Calculated properties

1. Rh3Bi2S2 (I2_13, cubic), substitutional P impurity at the S site (P_S), substitution level 1/8: MS-PBEl N(E) within ~0.4 eV of EF 0.496 states/eV per atom
2. AuCu2SiS4 (I-42m, tetragonal), (100) face, film thickness 10.7 Å: r2SCAN N(E) within ~0.2 eV of EF 0.616 states/eV per atom
3. Pb3SnSe4, (110) film, about 12 Å thick ({100} on the underlying cubic axes), with Cd for the outermost Sn: HISS computed minimum vertical band gap 1.224 eV
4. K2CdSn (Cmcm, orthorhombic), neutral Cd vacancy (V_Cd), 32-atom cell, chemical potentials of the pure elements: LDA formation energy 1.3 eV
5. TaGe (P2_13, cubic), substitutional Si impurity at the Ge site (Si_Ge), substitution level 1/16: PBEsol N(E) within ~0.4 eV of EF 0.380 states/eV per atom
6. Pd3Se2 (Cmcm, orthorhombic), (100) face, film thickness 3.6 Å: SOGGA N(E) within ~0.2 eV of EF 0.427 states/eV per atom
7. Cd2Sn2As3Sb (C2, monoclinic), substitutional Se impurity at the As site (Se_As) (site 1 of 2), substitution level 1/12: LDA (remark: doubtful: it includes the strain energy of another functional's geometry) ΔE_sub -0.2 eV
8. TaTi4WRu6 (Imm2, orthorhombic): HSE06 mean atomic volume 15 Å³/atom
9. gurimite (Ba3V2O8), substitutional Na impurity at the Ba site (Na_Ba) (6-fold site), substitution level 1/6: PBEsol computed widest DOS gap near the Fermi level EF 3.619 eV, computed HOMO-LUMO gap 0.000 eV [experiment: undoped Ba3V2O8 (rhombohedral, R-3m): optical gap = 4.0 eV (fundamental absorption boundary, optical absorption)]
10. HfTaGe (I4/mmm, tetragonal): optB88-vdW N(E) within ~0.4 eV of EF 0.480 states/eV per atom
11. PrAsTe (Pnma, orthorhombic): PBEsol lattice parameter a 7.580 angstrom, unit-cell parameter b 4.075 angstrom, lattice parameter c 10.01 angstrom, ρ_calc 7.376 g/cm3, mean distance to the closest neighbouring atom 2.923 angstrom, shortest interatomic distance d_min 2.614 angstrom [experiment: a = 7.728, b = 4.12, c = 10.137 Å (153 K, on the paper's own axes)]
12. Sr2UCoO6 (Fm-3m, cubic): PBEsol+U (remark: doubtful) N(E) within ~0.4 eV of EF 0.422 states/eV per atom, spin polarization P close to the Fermi level -72.40 %
13. GeSi6C (R3m, rhombohedral), (11-20) face, film thickness 3.7 Å: HSE06 (remark: doubtful: it includes the strain energy of another functional's geometry) E_surf 1.0 J/m2
14. LaScIn (P4/nmm, tetragonal): PET-OMAD-S (machine-learned potential) minimum optical phonon frequency ω_min at the Γ point (imaginary modes negative) 52.51 cm^-1
15. 211 MAX phase Ti2AlC: r2SCAN N(E) within ~0.4 eV of EF 0.341 states/eV per atom
16. MgSc4Ag (P4/mmm, tetragonal): r2SCAN lattice parameter a 3.279 angstrom, lattice parameter c 12.84 angstrom, ρ_calc 3.753 g/cm3, mean distance to the closest neighbouring atom 3.092 angstrom, shortest interatomic distance d_min 2.965 angstrom
17. lapieite (CuNiSbS3): PBEsol formation energy -0.4 eV atom⁻¹
18. Y2CI2 (P-3m1, trigonal), atomically thin sheet, 1-layer slab: optB88-vdW electron band mass 0.32 mₑ
19. ordered TiS1.5Se0.5 (Pm, monoclinic): r2SCAN+D3(BJ) mean atomic volume 20 Å³/atom
20. CuBiSF2 (Cmcm), (110) surface, 3.7 Å film: r2SCAN electron affinity (EA) 3.2 eV
21. ordered Hf0.5Zr0.5O2 (P4/nbm, tetragonal): PBEsol (remark: doubtful: the cell and its end members may not have kept one structure) mixing energy relative to ZrO2 and HfO2 in the P4/nbm structure 1.926 meV per atom
22. Ag4Zn5 (I4/mmm, tetragonal), substitutional In impurity at the Zn site (In_Zn) (next to 4 Ag and 8 Zn), substitution level 1/15: r2SCAN+rVV10 ΔE_sub 0.4 eV
23. FeCo4PdPt5Cu (Pm): r2SCAN+rVV10 (remark: doubtful: it includes the strain energy of another functional's geometry) formation energy -0.2 eV atom⁻¹
24. ZnCPN (Fdd2, orthorhombic): PET-OMAD-S (machine-learned potential) mean atomic volume 18 Å³/atom